Computed values

## Ge₄SSeTe₂, 2D sheet, under an in-plane biaxial strain of +1%
HSE06@PBE results
ionization energy: 4.5 eV

## V₂IrNiSi₂ (R3m)
SCAN results
volume: 14 Å³/atom

## LaInNi₂O₆ (R3)
DFT (PBEsol) results
density of states within about 0.2 eV of the Fermi level: 0.392 states/eV per atom
spin polarisation near the Fermi level: -14.60 %
largest spin moment on one atom: 0.294 μB

## Hf₃SnO₈ (Amm2)
GLLB-SC results
mean electron effective mass: 0.58 m_e

## NaHgSb (P63/mmc)
PET-MAD-S 1.6+D3(BJ) (machine-learned potential) results
shear modulus (Hill average): 14.25 GPa
Young's modulus (Hill average): 37.18 GPa
elastic constant C11: 90.81 GPa
elastic constant C12: 52.51 GPa
elastic constant C13: 8.52 GPa
elastic constant C33: 29.71 GPa

## CdHgSe₂ (P-4m2)
PET-MAD-S 1.6 (machine-learned potential) results
volume: 29 Å³/atom

## wolframite-type scandium orthoniobate (P2/c)
DFT (PBEsol) results
volume: 12 Å³/atom

## Na2TaVO6 (Fm-3m), at 12 GPa
DFT-LDA results
calculated band gap: 0.7 eV

## InGa₄AlN₆ (Cm)
DFT (r2SCAN) results
static dielectric constant: 10

## Bi2Se (P-3m1), +3.6% uniaxial strain along [11-20]
PBE+D3(BJ) results
uniaxial stress, positive in tension: 1.223 GPa

## Cu₂NiSn (Fm-3m)
DFT (PBEsol) results
formation energy: 0.0 eV/atom
measured: Cu2NiSn (alloy, Fm-3m): formation enthalpy -56.39 kJ/mol (298 K, tin solution drop calorimetry)

## GeSi5C6 (P3m1), -3% biaxial strain in the (0001) plane
DFT (PBEsol) results
volume: 10 Å³/atom

## SnGeO₃ (C2/m), biaxial ε∥ = -0.75%, (001) plane
PBE0@PBE results
calculated band gap: 1.9 eV

## Si7C (P-43m), +1.6% biaxial strain in the (111) plane
DFT (PBEsol) results
volume: 18 Å³/atom

## GeZr4O10 (I4/mmm)
PET-OMAD-S (machine-learned potential) results
volume: 11 Å³/atom

## double perovskite barium yttrium niobate
DFT (PBEsol) results
remark: doubtful
static dielectric constant: 81
measured: static permittivity 29 (ceramic, 300 K, at 4.9 GHz)